Crystal & Symmetry & measured & Functional & Remark & Result \\
\hline
MgCoO$_2$ & Pna2$_1$ & - & r²SCAN+U & - & maximum local magnetic moment 2.48 μ_B; μ$_{0M}$ 0.00 T; energetic preference for ferromagnetism over the lowest-lying alternative ordering -26.7 meV per magnetic atom \\
Ce2CoGe6 & Amm2 & - & r2SCAN & the magnetic order is undecided & maximum local magnetic moment 0.86 μ_B; μ$_{0M}$ 0.01 T; absolute DOS spin polarization at E$_F$ 38 % \\
GdIr$_3$Be$_2$ & P6/mmm & - & r2SCAN & - & maximum local magnetic moment 7.08 μ_B; μ$_{0M}$ 0.94 T; absolute DOS spin polarization at E$_F$ 22 %; energetic preference for ferromagnetism over the lowest-lying alternative ordering 10 meV per magnetic atom \\
LuTiO$_3$ perovskite & - & - & r2SCAN & - & maximum local magnetic moment 0.66 μ_B; μ$_{0M}$ 0.21 T; energetic preference for ferromagnetism over the lowest-lying alternative ordering 10 meV per magnetic atom \\
Mn3O2S & C2221 & - & PBE & - & maximum local magnetic moment 3.58 μ_B; μ$_{0M}$ 0.00 T; energetic preference for ferromagnetism over the lowest-lying alternative ordering -428.4 meV per magnetic atom \\
NaNiF$_6$ & R$\bar{3}$ & - & r²SCAN+U & - & maximum local magnetic moment 0.15 μ_B; μ$_{0M}$ 0.12 T; absolute DOS spin polarization at E$_F$ 100 %; energetic preference for ferromagnetism over the lowest-lying alternative ordering 21 meV per magnetic atom \\
CoPO$_4$ & P3$_1$21 & CoPO4 (Pnma): ordered moment 3.1 μB (for Co, neutron powder diffraction) & r²SCAN+U & - & maximum local magnetic moment 2.92 μ_B; μ$_{0M}$ 0.00 T; energetic preference for ferromagnetism over the lowest-lying alternative ordering -13 meV per magnetic atom \\
Mn$_2$Fe$_3$VO$_8$ & C2/m & - & r²SCAN+U & - & maximum local magnetic moment 4.08 μ_B; μ$_{0M}$ 0.53 T \\
Mn$_5$SiC$_2$ & Cmcm & - & r2SCAN & - & maximum local magnetic moment 2.62 μ_B; μ$_{0M}$ 1.70 T; absolute DOS spin polarization at E$_F$ 24 %; energetic preference for ferromagnetism over the lowest-lying alternative ordering 34.7 meV per magnetic atom \\
LiMn$_3$O$_6$ & Pmn2$_1$ & - & r²SCAN+U & - & maximum local magnetic moment 3.30 μ_B; μ$_{0M}$ 1.18 T; energetic preference for ferromagnetism over the lowest-lying alternative ordering 2.6 meV per magnetic atom \\
CoF3 & C2/m & CoF3 (rhombohedral VF3 type, R-3c): ordered moment 4.4 μB (for Co, neutron diffraction) & r²SCAN+U & - & maximum local magnetic moment 3.10 μ_B; μ$_{0M}$ 0.00 T; energetic preference for ferromagnetism over the lowest-lying alternative ordering -158 meV per magnetic atom \\
NaLaTiReO$_6$ & P2$_1$ & - & r2SCAN & - & maximum local magnetic moment 1.21 μ_B; μ$_{0M}$ 0.00 T; energetic preference for ferromagnetism over the lowest-lying alternative ordering -114 meV per magnetic atom \\